First-principles data

ordered Mg₀.₅Cd₀.₅Se₀.₅Te₀.₅ (R3m, #160), external pressure of 4 GPa by r²SCANh => calculated min. direct gap 2.165 eV
Ge₂BiGaTe₅ (Cm, #8), lattice fixed to that of Ge₂BiSbTe₅ by DFT (PBEsol) (remark: doubtful: the gap is so narrow that the bands may be crossed or inverted) => calculated min. direct gap 0.409 eV
Ag₂AlBS₄ (I-4, #82), +1.5% biaxial strain parallel to (001) by HSE06 hybrid DFT => calculated min. direct gap 3.372 eV
Na₂AuPO₄ (I-42m, #121) by HSE06 hybrid DFT => calculated min. direct gap 3.002 eV
GeP (R3m, #160), lattice fixed to that of SiP by HSE06+D3(BJ) (remark: doubtful) => calculated min. direct gap 2.624 eV [experimental value: unstrained GeP (C2/m): band gap = 0.9 eV]
CaAg₂Te₂ (P-3m1, #164), lattice fixed to that of SrAg₂Te₂ by DFT (PBEsol) => calculated min. direct gap 0.791 eV
La3InS6 (R3) by r²SCANh => calculated min. direct gap 3.002 eV
Br₂ICl (C2/m, #12), -3% biaxial strain parallel to (001) by TPSSh => calculated min. direct gap 2.075 eV
In2Al3N5 (R3m) by DD-RSH-CAM => calculated min. direct gap 2.511 eV
InAl₂PAs₂ (I-4m2, #119), -1% strain applied along the [110] axis by M05 => calculated min. direct gap 2.881 eV
Zn₃GaAlO₆ (R3m, #160) by HISS => calculated min. direct gap 4.216 eV, directionally averaged hole effective mass (harmonic mean) 1.257 m₀
Ti4Pt4In2BiSb (I-4), +3% uniaxial strain along [110] by DD-r²SCANH+SOC => calculated min. direct gap 0.971 eV